Calculated properties

Calculations on ordered Hf0.75Zr0.25O2 (space group P-1, No. 2) with evGW0 yield a calculated bandgap of 6.2 eV.
Calculations on CaNi (space group R-3m, No. 166) with r2SCAN+rVV10 yield an atomic volume of 24 Å³/atom.
Calculations on a (201) slab of ThCo2Ni3 (space group Cmmm, No. 65) with r2SCAN yield a γ_surf of 2.0 J/m2.
With r2SCAN, we obtain for TiNbCu (space group P4/nmm, No. 129) a volumetric mass density of 7.33 g/cm3, an energy relative to competing phases of 21 meV/atom, a crystal binding energy relative to isolated atoms of 5.08 eV per atom and a N(EF) of 0.88 per eV per atom.
With r2SCAN, we obtain for MgZr8 (space group I4/mmm) a volumetric mass density of 6.01 g/cm3, an energy relative to competing phases of 58 meV/atom, a crystal binding energy relative to isolated atoms of 5.20 eV per atom and a N(EF) of 0.99 per eV per atom.
Calculations on LiInS2 (space group Pna21) with r2SCAN yield a formation enthalpy of -1.1 eV per atom.
Calculations on Rh2NbAl (space group Fm-3m, No. 225) with r2SCAN yield a maximum local magnetic moment of 0.39 μ_B, a saturation magnetization of 0.21 T, an absolute value of the spin polarization at EF of 18 % and a min(E_non-FM) − EFM of 5 meV per magnetic atom.
With r2SCAN+U, we obtain for Li4Co3Mn(PO4)4 (space group Pm, No. 6) a maximum local magnetic moment of 4.22 μ_B, a saturation magnetization of 0.08 T and a min(E_non-FM) − EFM of -11 meV per magnetic atom.
With DD-r2SCANH with spin-orbit coupling, we obtain for La6WO12 (space group R-3, No. 148) an Eg^dir − Eg (DD-r2SCANH) of 0.03 eV.
Calculations on the V_N× defect in CaTaN2 (space group R-3m, No. 166) (N-rich) with r2SCAN yield a ΔEf of 3.8 eV.
With r2SCAN+rVV10, we obtain for orthorhombic cesium strontium chloride (space group Pnma, No. 62) a magnetization M of 0.0 μB per atom.
Calculations on YZr4Ru5 (space group P4/mmm) with r2SCAN yield a magnetization M of 0.0 μB per atom.
With RPA, on RPBE's structures, we obtain for the (011) surface of YPd2Cu2Ag (space group Imm2) a RPA adsorption energy of H of -0.56 eV, a CO adsorption energy E_ads calculated within the random-phase approximation (RPA) of -0.94 eV and an E_ads(H) − E_ads(CO) (RPA) of 0.39 eV.
Calculations on Sc4FeAl3 (space group P4/mmm) with r2SCAN (remark: the magnetic order is undecided) yield a maximum local magnetic moment of 2.25 μ_B, a saturation magnetization of 0.08 T, an absolute value of the spin polarization at EF of 17 % and a min(E_non-FM) − EFM of 2 meV per magnetic atom.
With B3LYP, we obtain for Ba8Sr7Bi8MgIn8O48 (space group P1) an atomic volume of 15 Å³/atom.
With r2SCAN, we obtain for a (0001) slab of BaCu4As2 (space group R-3m, No. 166) a γ_surf of 0.8 J/m2.
With r2SCAN, we obtain for MnFeSi2 (space group Immm, No. 71) a maximum local magnetic moment of 3.34 μ_B, a saturation magnetization of 1.07 T, an absolute value of the spin polarization at EF of 36 % and a min(E_non-FM) − EFM of 20 meV per magnetic atom.
With r2SCAN, we obtain for La2Cu3Zn2 (space group Cmcm) a mean E_vac for a set of vacancies of 0.97 eV.
Calculations on In26CN27 (space group F-43m, No. 216) with r2SCANh yield a calculated bandgap of 0.0 eV.
In experiments on LaAlO3 (R-3c), the bulk modulus is 190 GPa. With HSE06, we obtain for cubic lanthanum aluminate (space group Pm-3m, No. 221) a B (HSE06) of 213 GPa, a shear modulus (HSE06) of 145 GPa and an E (HSE06) of 354 GPa.
Calculations on Mg3TiO2(BO3)2 (space group Pmc21) with r2SCAN yield a bulk modulus of 147 GPa.
With r2SCAN+rVV10, we obtain for a (001) slab of ordered Y2Te2.5S0.5 (space group C2/m, No. 12) a work function of 5.5 eV.
Calculations on a (100) slab of Ag4Ta7VF48 (space group P1, No. 1) with r2SCAN+D4 yield a γ_surf of 0.1 J/m2.
Calculations on a (112) slab of Zr2Rh3Pd3 (space group Pmmm, No. 47) with the study of adsorption in HSE06 (starting from r2SCAN's structures) yield an E_ads of CO (HSE06) of -2.459 eV.